DFT results

When diamond (C) is calculated with PBEsol (remark: without LO-TO splitting), the highest zone-center phonon frequency is 1306 cm-1. When it is measured, the highest zone-centre phonon is 1332 cm⁻¹ (diamond, single crystal, T2g, Raman). When TeCl$_{4}$ [C2/c, #15] is calculated with LDA, the formation energy is -0.80 eV/atom. Experiment gives it a formation enthalpy of -322.8 kJ/mol (298 K). When Ni$_{2}$YB$_{2}$C [I4/mmm, #139] is calculated with HSEsol, the bulk modulus is 206 GPa. Experiment gives it a bulk modulus of 201.6 GPa (single crystal, 77 K, from ultrasonic single-crystal elastic constants). We ran PBE0 on ZrCuRbSe$_{3}$ [Cmcm, #63] and found that its lattice constant a is 3.914 Å, its lattice constant b is 15.424 Å and its lattice constant c is 10.216 Å. In the lab, it shows a = 3.895 Å (single crystal, 293 K, single-crystal X-ray diffraction, on the paper's own axes). We ran vdW-DF-cx on B1 RbH and found that its lattice constant a is 5.973 Å. Experiment gives RbH (Fm-3m) a = 6.05 Å (powder, 300 K). When α-CaB$_{4}$O$_{7}$ is calculated with HSE06, the formation energy is -2.72 eV/atom. Experiment gives it a formation enthalpy of -798.8 kcal/mol, or -2.887 eV/atom (single crystal, 298 K). When sapphire (Al$_{2}$O$_{3}$) is calculated with PBE0, the electronic permittivity is 3.03. Measurements on it find an electronic permittivity of 3.1 (single crystal, 300 K). We ran r²SCANh on CrNaSi$_{2}$O$_{6}$ pyroxene and found that its elastic constant C33 is 313 GPa, its elastic constant C44 is 77.6 GPa and its elastic constant C66 is 106 GPa.